crystal, space group, system, theory, result, lab value
InAl3P4, P-4m2, -, GW (G₀W₀@PBEsol), calculated smallest valence-to-conduction band gap at the same k-point 2.193 eV, -
ZnSiO3, R-3c, -, MACE-MPA-0 (machine-learned potential), cell volume per atom 11.2 Å^3/atom, ZnSiO3 (C2/c): volume = 11.05 Å³/atom (diffraction)
GaAl2P3, P3m1, -, PET-MAD-S 1.6+D3(BJ) (machine-learned potential), cell volume per atom 20.1 Å^3/atom, -
L10 PtZn, -, at 5 GPa, PET-OMAD-S (machine-learned potential), polycrystalline shear modulus in the Voigt-Reuss-Hill approximation 74.83 GPa; Hill-averaged Young's modulus 200.9 GPa; single-crystal elastic constant C11 338.7 GPa; single-crystal elastic constant C12 131.7 GPa; single-crystal elastic constant C13 180.0 GPa; single-crystal elastic constant C33 256.2 GPa, -